Computed values

C15 LaPt2 (Fd-3m)
functional: PET-MAD-S 1.6 (machine-learned potential)
volume per atom: 20 Å^3/atom
experimental value: volume = 19.43 Å³/atom (diffraction)

rock-salt ScSb (Fm$\bar{3}$m, No. 225)
functional: MS2
density of states within about 0.2 eV of the Fermi energy: 0.162 states/eV per atom
⟨v$_{F}$⟩: 7.208 10⁵ m/s

half-Heusler NbRuSb (F$\bar{4}$3m, No. 216)
functional: PBEsol
a-axis length: 6.122 Å
calculated density: 9.140 g cm⁻³
mean NN distance: 2.651 Å
average bond length from Ru to its 8 closest atoms: 2.651 Å
experimental value: a = 6.137 Å (experimental value quoted from Evers et al.)

hcp Re (P6$_{3}$/mmc, No. 194)
functional: revTPSS
density of states within about 0.2 eV of the Fermi energy: 0.826 states/eV per atom
⟨v$_{F}$⟩: 5.800 10⁵ m/s

LiRhIn$_{2}$ (Fm$\bar{3}$m, No. 225)
functional: rev-vdW-DF2
density of states within about 0.2 eV of the Fermi energy: 0.396 states/eV per atom
⟨v$_{F}$⟩: 8.510 10⁵ m/s
G$_{VRH}$: 34.42 GPa
aggregate Young's modulus Y (VRH): 91.71 GPa
c$_{11}$: 110.8 GPa
c$_{12}$: 81.40 GPa

rutile SnO$_{2}$, +1.5% biaxial strain parallel to (001)
functional: TPSS
volume per atom: 13 Å^3/atom
experimental value: unstrained SnO2 (P42/mnm): volume = 11.92 Å³/atom (diffraction)

SrSi (Cmcm, No. 63)
functional: PBEsol
formation enthalpy: -0.5 eV per atom
experimental value: formation enthalpy = -103.4 kJ/mol (powder, 298 K, Knudsen effusion mass spectrometry and weight loss)

Al2AsP (R-3m)
functional: PBEsol
bulk modulus B$_{0}$: 98 GPa